Computed values

| crystal | symmetry | case | measured | method | remark | result |
|---|---|---|---|---|---|---|
| VPtGa | I4mm | (100) surface, 9.7 Å film | - | HISS | - | N(E) within ~0.2 eV of EF 0.325 states/eV per atom |
| Ni5S5O3 | Cm, monoclinic | - | - | r2SCAN+rVV10 | doubtful: it includes the strain energy of another functional's geometry | ΔEf -0.5 eV atom⁻¹ |
| Nb3Co8Al | Pmmm, orthorhombic | - | - | GGA-PBEsol | - | lattice parameter a 3.509 angstrom; unit-cell edge length b 3.653 angstrom; c-axis lattice parameter 11.17 angstrom; crystal density 9.015 g/cm3; mean nearest-neighbour (NN) spacing 2.504 angstrom; avg. distance from Nb to its 12 NNs 2.568 angstrom |
| MnFe5 | P6/mmm, hexagonal | - | - | RPA@PBEsol | doubtful: it includes the strain energy of another functional's geometry | ΔE_mix vs. P6/mmm Fe and P6/mmm Mn 69.35 meV per atom |
| CaNi5Al7 | Imm2 | neutral Ca-on-Al antisite (next to 6 Al and 4 Ni), 26-atom cell | - | HSE03 | - | N(E) within ~0.4 eV of EF 0.377 states/eV per atom |
| LiTa3O8 | P21/c | - | LiTa3O8 (C2/c): volume 11.41 Å³/atom (diffraction) | r²SCAN | - | cell volume per atom 11 Å3/atom |
| LaYLu4N6 | C2, monoclinic | - | - | r²SCAN | - | avg. distance from Y to its 6 NNs 2.440 angstrom; avg. distance from Lu to its 6 NNs 2.412 angstrom |
| AlB2-type ScB2 | P6/mmm | Mn substituting for Sc, 1 in 8 | - | r²SCAN | - | N(E) within ~0.4 eV of EF 0.275 states/eV per atom; near-EF spin polarization -0.51 % |
| MoRuRhCo | Pm, monoclinic | neutral vacancy on the Mo sublattice (V_Mo) (site 2 of 2), 32-atom cell, μi = μi(pure element) | - | HSE | doubtful: it includes the strain energy of another functional's geometry | ΔEf -4.0 eV |
| MgPt4PdSb | P4/mmm | neutral Pt vacancy, 28-atom cell | - | LAK | - | N(E) within ~0.4 eV of EF 0.393 states/eV per atom |
| MgCdGe | F-43m, cubic | - | - | PET-OMat-S (machine-learned potential) | - | cell volume per atom 23 Å3/atom |
| KV2Br3Cl3 | Cm, monoclinic | - | - | SevenNet-0 (machine-learned potential) | - | ΔEf -1.4 eV atom⁻¹ |
| (110) B2 OsAl surface | - | thickness t = 12.7 Å | - | HSEsol | - | N(E) within ~0.2 eV of EF 0.615 states/eV per atom |
| NbVN2 | P-6m2 | Sn substituting for Nb (site 2 of 2), 1 in 12 | - | GGA-PBEsol | - | substitution energy 5.6 eV |
| BaNiO3 | P63mc | P substituting for Ni, 25% P | - | GGA-PBEsol | - | total spin moment ms of the cell 1 μ_B; max. atomic spin moment ms 0.582 μ_B |
| (110) IrGe2 surface | Fm-3m, cubic | thickness t = 12.5 Å | - | r²SCAN | - | computed VBM–CBM gap 0.0 eV |